DFT results

| Compound | Space group | Case | experimental value | Method | Remark | Result |
|---|---|---|---|---|---|---|
| Ti2Pt2S3Se5 | Pm | neutral Pt vacancy (VPt) (site 2 of 2), 24-atom supercell | - | GFN1-xTB (tight binding) | - | density of states within about 0.4 eV of the Fermi level 1.005 states/eV per atom |
| lanthanum gallium oxide La3GaO | P4/mmm | neutral Ga self-interstitial (Ga_i), 25-atom supercell | - | DFT-LDA | - | density of states within about 0.4 eV of the Fermi level 0.742 states/eV per atom |
| Y4C2Te (11-20) surface | R-3m | 9.2 Å thick film | - | HSE | - | theoretical band gap 0.00 eV |
| InAl2As2Sb (100) surface | I-4m2 | 4.2 Å thick film | - | HSE03 | - | theoretical band gap 1.92 eV |
| magnesium zinc oxide MgZn2O3 | Pm | Hg dopant on a Zn site (HgZn) (site 4 of 4), substitution level 1/16 | MgZn2O3 (alloy, P63mc): band gap = 3.99 eV (film, optical transmission) | r2SCAN+SOC | - | theoretical widest gap near the Fermi level 1.507 eV; theoretical gap between filled and empty levels 1.507 eV |
| magnesium cyanamide (11-20) surface | R-3m | 8.2 Å thick film | - | BLYP | doubtful: it includes the strain energy of another functional's geometry | surface energy 0.54 J/m² |
| magnesium cadmium mercury sulfide MgCdHg3S5 | R3m | (11-20) slab, 8.3 Å thick film | - | HSEsol | - | theoretical band gap 2.05 eV |
| calcium yttrium hafnium arsenide CaY2HfAs4 | P2/m | neutral Y vacancy (VY) (site 1 of 2), 32-atom supercell | - | AM05 | - | density of states within about 0.4 eV of the Fermi level 0.308 states/eV per atom |